With LAK, we obtain for Zr<sub>2</sub>HfN<sub>3</sub> [Cmcm, orthorhombic] (under biaxial strain of -1% in the (001) plane) a N(E) within ~0.4 eV of E<sub>F</sub> of 0.291 states/eV per atom.

With PBEsol, we obtain for HfGeO<sub>4</sub> [P-4m2, tetragonal] a calculated E<sub>g</sub> of 0.88 eV.

Calculations on BN [P-6m2, hexagonal] with LDA yield a calculated E<sub>g</sub> of 4.20 eV. When it is measured, the optical gap is 6.04 eV (deep-UV cryogenic micro-photoluminescence of the exciton).

Calculations on ordered In<sub>0.2</sub>Ga<sub>0.6</sub>Al<sub>0.2</sub>P [Imm2, orthorhombic] with PBEsol (remark: doubtful: it includes the strain energy of another functional's geometry) yield a formation enthalpy of -0.38 eV atom⁻¹.

Calculations on CuPt-ordered In2PAs [R3m] (+2% biaxial strain in the (0001) plane) with HSE06@PBE (remark: doubtful: the gap is so narrow that the bands may be crossed or inverted) yield a calculated E<sub>g</sub> of 0.02 eV.

With HSE06, we obtain for a nanosheet of CuO (remark: doubtful: this k-mesh is coarse for a metal) a workfunction of 4.94 eV.

With PBEsol, we obtain for ordered Sn<sub>0.5</sub>Ge<sub>0.25</sub>Si<sub>0.25</sub>O<sub>2</sub> [Cmmm, orthorhombic] a formation enthalpy of -1.95 eV atom⁻¹.

Calculations on CrGaP [P-62m, hexagonal] with LDA yield a magnetic moment of 0.00 μB/atom.

With PBE, we obtain for half-Heusler BiNiSc (remark: without LO-TO splitting) a highest-frequency Γ mode without LO–TO splitting of 210 cm-1.

With r2SCAN, we obtain for Ruddlesden-Popper MoSr<sub>2</sub>O<sub>4</sub> a N(E) within ~0.2 eV of E<sub>F</sub> of 0.330 states/eV per atom.

With PBE+U, we obtain for Cr<sub>3</sub>NaRb<sub>2</sub>F<sub>12</sub> [R-3m, rhombohedral] a formation enthalpy of -3.10 eV atom⁻¹.

Calculations on PbLaLiP<sub>2</sub> [Pmmm, orthorhombic] with PBE yield a unit cell dimension a of 4.080 Å, a lattice parameter b of 4.176 Å, a lattice constant c of 6.509 Å, a calculated density of 6.214 g/cc, a ⟨d<sub>NN</sub>⟩ of 2.703 Å and a minimum distance from La to its nearest neighbors of 3.133 Å.

Calculations on HfNbC2 [P4/mmm] (-0.8% biaxial strain in the (100) plane) with r2SCAN yield a N(E) within ~0.2 eV of E<sub>F</sub> of 0.278 states/eV per atom, an average v<sub>F</sub> of 7.610 10⁵ m/s, an E<sub>strained</sub> − E<sub>unstrained</sub> of 3.145 meV per atom and a mean in-plane stress σ<sub>∥</sub> (positive = tensile) of -5.194 GPa.

With PBE+U, we obtain for SbFeNi<sub>2</sub>O<sub>6</sub> [P2<sub>1</sub>/c, monoclinic] a magnetic moment of 0.10 μB/atom.

Calculations on ZnScInO<sub>4</sub> [R3m, rhombohedral] (-1.5% [1-100] uniaxial strain) with MACE-MPA-0+D3(BJ) (machine-learned potential) yield a mean atomic volume of 12.8 A^3/atom.

With MACE-MPA-0 (machine-learned potential), we obtain for Ni3Au3Sn2 [P-6m2] a lowest zone-center optical phonon frequency (negative if imaginary) of 34.55 cm-1.